Calculated properties

compound, symmetry, system, experiment, functional, remark, mean atomic volume [Å3/atom]
In2Al5As4P3, R3m, (0001)-plane biaxial strain: -0.5%, -, PET-OMAD-S (machine-learned potential), -, 23.0
ordered Sc2Te2.5Se0.5, C2, -, -, OFR2, -, 28.6
Ba2TiSnO6, Fm-3m, -, -, DFT (PBEsol), -, 13.2
TiPt2S2Se4, P3m1, at 4 gigapascals, -, rVV10, -, 20.0
monoclinic AgCNS, -, -, "volume = 18.00 Å³/atom (293 K, diffraction)", DFT (PBEsol), -, 17.3
Cs4Cu3Ag, Pmm2, (001)-plane biaxial strain: +2%, -, r²SCAN+D3(BJ)-ATM, -, 39.0
ZrNb2W3, P4/mmm, -, -, DFT (PBEsol), -, 17.1
hexagonal-diamond Ge, -, -, Ge (Fd-3m): volume = 22.63 Å³/atom (diffraction), SevenNet-l3i5 (machine-learned potential), -, 23.9
SrLiBi, P63/mmc, -, -, MACE-MPA-0+D3(BJ) (machine-learned potential), -, 27.8
PtCu, Pmma, -, -, EAM (force field), doubtful: it relaxed to a cell whose proportions differ from the given one's by over 8%, 12.7
Na2CaPbBr6, R3, -, -, r2SCAN meta-GGA, -, 32.3
InTaO4, F-43m, -, InTaO4 (P2/c): volume = 11.98 Å³/atom (diffraction), B3LYP, -, 30.0
ordered GaP0.4Sb0.6, R3m, -, -, PBE0-1/3, -, 25.1
NaZn2AlTe4, I-42m, -, -, PET-OMat-S (machine-learned potential), -, 32.3
ordered Mg0.25Zn0.75O, Pmm2, -, -, DFT (PBEsol), -, 11.8
In4GaP4As, I-4m2, at 0.5 gigapascals, -, r²SCAN+D3(BJ)-ATM, -, 24.7